First-principles data

rhombohedral Al₄N₂PAs (space group R3m, rhombohedral) (+3.6% (112̄0) biaxial strain) was studied in GGA-PBEsol, where its N(E) within ~0.2 eV of E_F equals 0.158 states/eV per atom, its E_strained − E_unstrained equals 24.60 meV per atom and its average of the two in-plane principal stresses (tension taken as positive) equals 6.690 GPa.
Within r²SCAN, monoclinic C₅RuSe₅ (space group C2/c, monoclinic) is found to have an average electron effective mass of 2.99 m₀.
Within HSE, monoclinic CaMg₂Hg₃O₆ (space group C2/m, monoclinic) is found to have a theoretical energy gap of 3.4 eV.
tetragonal SrMg₂Hg₂ (space group I4/mmm, tetragonal) was studied in DFT-LDA, where its N(E) within ~0.2 eV of E_F equals 0.540 states/eV per atom.
Within GGA-PBEsol, Zr6FeHg5 (space group Immm) is found to have a heat of formation of -0.2 eV atom⁻¹.
Within SCAN+rVV10, AuS2I (space group C2221) is found to have a mean atomic volume of 28 Å^3/atom.
monoclinic C₁₂H₈AgN₅O₃ (space group C2, monoclinic) was studied in r²SCAN+D3(BJ), where its lattice parameter along the a axis equals 27.13 Å, its unit cell dimension b equals 6.402 Å, its c lattice constant equals 3.566 Å, its density equals 2.032 g/cc, its average nearest-neighbor distance equals 1.193 Å and its lattice angle β of the conventional cell equals 93.69 degrees.
rhombohedral LaClAt₂ (space group R3m, rhombohedral) was studied in TASK, where its theoretical energy gap equals 2.8 eV.
When Co0.25Pt0.75 (Pm-3m) is measured, the saturation moment per atom is 0.61 μB. Within GGA-PBEsol, monoclinic CoPt₃ (space group C2/m, monoclinic) (↑↓↑↓ spin order) is found to have a magnetization M of 0.0 μ_B/atom.
Within HSE, rhombohedral BaMgSeSO₈ (space group R3, rhombohedral) (external pressure of 7.5 GPa) is found to have a lattice parameter along the a axis of 4.853 Å, a c lattice constant of 21.19 Å, a density of 4.617 g/cc, an average nearest-neighbor distance of 1.693 Å, a d_min(Se–first shell) of 1.628 Å and a largest Se–ligand distance in the first coordination shell of 1.640 Å.
In2Ga3As2Sb3 (space group R3m) (+0.8% biaxial strain in the (0001) plane) was studied in GAM, where its mean atomic volume equals 32 Å^3/atom.
Within HSE, hexagonal Cr₄AuGeC₂ (space group P6̄m2, hexagonal) is found to have a heat of formation of 0.5 eV atom⁻¹.
hexagonal MgHf₄InC₂ (space group P6̄m2, hexagonal) was studied in PET-OMat-S (machine-learned potential), where its Voigt–Reuss–Hill shear modulus equals 65.81 GPa, its Young's modulus (Voigt–Reuss–Hill average) equals 164.7 GPa, its elastic stiffness coefficient c11 equals 244.7 GPa, its elastic stiffness coefficient c12 equals 64.34 GPa, its elastic stiffness coefficient c13 equals 46.68 GPa and its elastic stiffness coefficient c33 equals 197.3 GPa.
tetragonal MgSn₄Se₅ (space group I4/m, tetragonal) was studied in SOGGA, where its B_0 equals 56 GPa.
Within r²SCAN, tetragonal Co₃Rh₅ (space group P4/mmm, tetragonal) (remark: doubtful) is found to have a Voigt–Reuss–Hill shear modulus of 102.6 GPa, a Young's modulus (Voigt–Reuss–Hill average) of 266.0 GPa, an elastic stiffness coefficient c11 of 379.1 GPa, an elastic stiffness coefficient c12 of 92.47 GPa, an elastic stiffness coefficient c13 of 183.2 GPa and an elastic stiffness coefficient c33 of 283.3 GPa.
Within PET-OMat-S (machine-learned potential), orthorhombic Ir₃Co₂ (space group Cmmm, orthorhombic) is found to have a heat of formation of 0.1 eV atom⁻¹.